With rSCAN, we obtain for the (11-20) CsNbF<sub>6</sub> surface (R-3) (8.0 Å film) (remark: doubtful: it includes the strain energy of another functional's geometry) a surface formation energy of 0.10 J/m2.
Calculations on a neutral vacant manganese site in half-Heusler MnPtSb (24-atom cell) with r²SCAN yield a density of states within about 0.4 eV of the Fermi energy of 0.401 states/eV per atom, an electron spin polarization in an energy window around E<sub>F</sub> of 18.97 %, a total spin magnetic moment of the cell of 27.83 μ_B and a maximum local spin moment of 4.100 μ_B.
Calculations on Si substituting for Ga (site 2 of 4) in Ga4PAs3 (Cm) (6.25% Si) with PBE yield a lattice parameter along the a axis of 13.40 Å, a length of lattice vector b of 4.020 Å, a c-axis lattice parameter of 6.972 Å, a mean dopant-site bond length (CN = 4) of 2.416 Å and a change in average atomic volume of 0.621 %.
Calculations on HfNb<sub>2</sub>C<sub>3</sub> (C2/m) with PET-OMAD-S (machine-learned potential) yield an E<sub>form</sub> of -0.79 eV per atom.
In the lab, LiTaO3 (R3c) shows a band gap of 4.53 eV (powder, diffuse reflectance). Calculations on ferroelectric LiTaO<sub>3</sub> with PBE yield a theoretical bandgap energy of 3.75 eV.
With HSE06, we obtain for ordered Hf<sub>0.5</sub>Zr<sub>0.5</sub>Si<sub>0.5</sub>Ge<sub>0.5</sub>O<sub>4</sub> (P2) (remark: doubtful: it includes the strain energy of another functional's geometry) a ΔH<sub>mix</sub> relative to HfZrSi<sub>2</sub>O<sub>8</sub> (C222) and HfZrGe<sub>2</sub>O<sub>8</sub> (C222) of 3.062 meV atom⁻¹.
Calculations on ordered SnS<sub>1.25</sub>Se<sub>0.75</sub> (Cm) with PBEsol yield a lattice parameter along the a axis of 12.76 Å, a length of lattice vector b of 7.550 Å, a c-axis lattice parameter of 7.373 Å, a mass per unit volume of 4.954 g/cm³, an average nearest-neighbor distance of 2.608 Å and a conventional-cell β of 124.6 degrees.
Calculations on the (11-20) ordered ZnS<sub>0.5</sub>Se<sub>0.5</sub> surface (R3m) (3.9 Å film) with PBEsol yield an ionization energy of 5.94 eV.